First-principles data

We ran r²SCAN shifted to the HSE06 gap on MgMoO4 (I41/amd) and found that its ordinary-ray index of refraction at a wavelength of 589 nm is 2.03 and its RI at 589 nm (along c) is 2.11. In experiments on MgMoO4 (C2/m), the refractive index is 1.84 (powder, at 589 nm, greatest principal value, grain immersion in white light). We ran r²SCAN shifted to the HSE06 gap on La2SbO5F (P21/c) and found that its refractive index at 589 nm in a direction 13° from the a axis is 1.97, its refractive index along the b axis at 589 nm is 1.99 and its n at 589 nm along the indicatrix axis 45° from the crystallographic c axis is 2.00. When RbNaInBr₃ (P2₁/m, No. 11) is calculated with r²SCAN+rVV10 shifted to the HSE06 gap, the n at 589 nm along the indicatrix axis 27° from the crystallographic c axis is 1.83, the refractive index along the b axis at 589 nm is 1.87 and the refractive index at 589 nm in a direction 32° from the a axis is 1.88. We ran r²SCAN shifted to the HSE06 gap on ordered Cd₀.₅Zn₀.₅S (Cm, No. 8) and found that its refractive index along the b axis at 589 nm is 2.42, its RI (589 nm, ⊥ bc plane) is 2.42 and its RI at 589 nm (along c) is 2.44. When Fr₃AgF₄ (Immm, No. 71) is calculated with r²SCAN shifted to the HSE06 gap, the na(589 nm) is 1.65, the refractive index along the b axis at 589 nm is 1.63 and the RI at 589 nm (along c) is 1.64. When NaTl₂InBr₆ (R-3, No. 148) is calculated with r²SCAN+rVV10 shifted to the HSE06 gap, the ordinary-ray index of refraction at a wavelength of 589 nm is 2.08 and the RI at 589 nm (along c) is 2.06. When C₁₂H₈ClN₃OS (P-1, No. 2) is calculated with r²SCAN+rVV10 shifted to the HSE06 gap, the n at 589 nm along the indicatrix axis 28° from the crystallographic c axis is 1.69, the refractive index at 589 nm in a direction 52° from the a axis is 1.98 and the n (λ = 589 nm, E at 25° to b) is 2.05. We ran r²SCAN+rVV10 shifted to the HSE06 gap on TlScSnS₃ (Cmcm, No. 63) and found that its na(589 nm) is 3.24, its refractive index along the b axis at 589 nm is 3.23 and its RI at 589 nm (along c) is 3.25. When PmAgCr₂O₈ (I-4m2, No. 119) is calculated with r²SCAN shifted to the HSE06 gap, the ordinary-ray index of refraction at a wavelength of 589 nm is 2.32 and the RI at 589 nm (along c) is 2.45. We ran r²SCAN+rVV10 shifted to the HSE06 gap on K2Na2ThSe4 (C2/m) and found that its refractive index at 589 nm in a direction 25° from the a axis is 2.09, its refractive index along the b axis at 589 nm is 2.22 and its n at 589 nm along the indicatrix axis 63° from the crystallographic c axis is 2.25. When Na₂UW₂O₁₀ (P-1, No. 2) is calculated with r²SCAN shifted to the HSE06 gap, the refractive index at 589 nm in a direction 42° from the a axis is 1.96, the n (λ = 589 nm, E at 28° to b) is 2.06 and the n at 589 nm along the indicatrix axis 42° from the crystallographic c axis is 2.07. When Li₃LaY₂Se₆ (C2/m, No. 12) is calculated with r²SCAN shifted to the HSE06 gap, the refractive index at 589 nm normal to the ab plane is 2.53, the na(589 nm) is 2.66 and the refractive index along the b axis at 589 nm is 2.66.